DFT results

| formula | symmetry | case | measured | functional | result |
|---|---|---|---|---|---|
| CsRb2F6 | P-3m1, No. 164 | - | - | PBE0 | calculated lowest direct bandgap 4.93 eV; mass per unit volume 2.99 g/cc; ΔE vs. competing phases 56 meV per atom |
| Ac2NiFeO6 | C2/m, No. 12 | - | - | r²SCAN+U | mass per unit volume 8.97 g/cc; ΔE vs. competing phases 5 meV per atom; DOS at the Fermi level 0.11 per eV per atom |
| PdHg2Pb2 | P4/mnc, No. 128 | treated as non-magnetic | - | DFT-r2SCAN | mass per unit volume 11.98 g/cc; crystal binding energy relative to isolated atoms 2.23 eV atom⁻¹; DOS at the Fermi level 0.31 per eV per atom |
| KSbTeSe | Pm | - | - | r²SCAN+rVV10 | formation enthalpy -0.7 eV atom⁻¹ |
| NaMn2CuAs2 | P4/nmm, No. 129 | - | - | a test of r²SCAN's magnetic order (no splitting calculated) | mean altermagnetic spin-splitting energy calculated with the HSE06 hybrid functional 0.000 eV |
| Cs6HgBiF2 | Fm-3m, No. 225 | - | - | DFT-r2SCAN | magnetic moment per atom 0.1 μB/atom |
| BaTiS3 | Pm-3m, No. 221 | - | BaTiS3 (P63/mmc): volume = 22.92 Å³/atom (diffraction) | r²SCAN+rVV10 | mean atomic volume 22 Å³ per atom |
| MgH2 | Fm-3m | - | - | PBEsol, harmonic | lowest Γ-point optical phonon frequency (PBEsol, negative if imaginary) 710 cm⁻¹; PBEsol wavenumber of the highest mode at q = 0 with no LO-TO correction 1125 cm⁻¹; lowest phonon frequency at cell-doubling q-points (PBEsol, negative if imaginary) -1204 cm⁻¹; most negative imaginary-mode wavenumber calculated with the PBEsol functional (0 if none) -1204 cm⁻¹; highest phonon frequency calculated with PBEsol 1273 cm⁻¹ |
| SrRu2As2 | I4/mmm, No. 139 | - | band gap = 0 eV (a metal, no gap) | HSEsol | calculated bandgap energy 0.0 eV |
| TbFeSi2 | Cmcm, No. 63 | treated as non-magnetic | - | DFT-PBE | mean atomic volume 17 Å³ per atom |
| H4P2O3 | P1, No. 1 | - | - | r²SCAN+D4 | formation enthalpy -1.0 eV atom⁻¹ |
| TaBr2F2 | Cmce, No. 64 | - | - | r²SCAN+rVV10 | maximum altermagnetic spin splitting 0.03 eV; average altermagnetic spin splitting 0.011 eV; altermagnetic (AM) stabilisation energy ΔE = min(E_non-AM) − min(E_AM) 0.0 meV per magnetic atom |